DFT results

Task: estimate the rev-vdW-DF2 result for Ge3Pb2Se5 (space group R-3m, no. 166) (remark: doubtful: the gap is so narrow that the bands may be crossed or inverted).
Answer: computed direct gap Eg,dir 0.045 eV

Q: What does HSE06+D3(BJ) give for O3Te (space group P-421c, no. 114) (at p = 2 GPa)?
A: The computed band gap is 1.85 eV.
Measurements on O3Te (R-3c) at ambient pressure find an optical gap of 3.1 eV (at an unstated temperature, by diffuse reflectance).

Q: What does SCAN give for Ba2BiO6Ta (space group C2/m, no. 12)?
A: The effective mass of electrons is 0.48 mₑ.

Task: estimate the MEAM (force field) result for B19 MoPt (uniaxial [100] strain of +1%, laterally clamped).
Answer: E(ε) − E(0) 2.001 meV atom⁻¹ and uniaxial stress (tension positive) 4.251 GPa

Task: estimate the r2SCAN+D3(BJ) result for C13H10N4S5 (space group C2, no. 5) (at p = 2 GPa).
Answer: computed direct gap Eg,dir 0.513 eV

Task: estimate the r2SCAN+D3(BJ) result for C4H4N8 (space group P21/c, no. 14) (at p = 2 GPa).
Answer: lowest Γ-point phonon frequency excluding acoustic modes (imaginary reported as negative) 43.76 1/cm

Task: estimate the PBEsol result for CdPb4S2Se3 (space group R3m, no. 160).
Answer: harmonic mean of the directional hole effective masses 0.207 mₑ

Task: estimate the HSE06 result for AuK3Na2O2Te (space group P-4m2, no. 115) (-1% isotropic strain within the (001) plane).
Answer: computed direct gap Eg,dir 2.875 eV, harmonic mean of the directional hole effective masses 1.050 mₑ, E(ε) − E(0) 0.893 meV atom⁻¹ and avg. in-plane stress (+ = tension) -0.540 GPa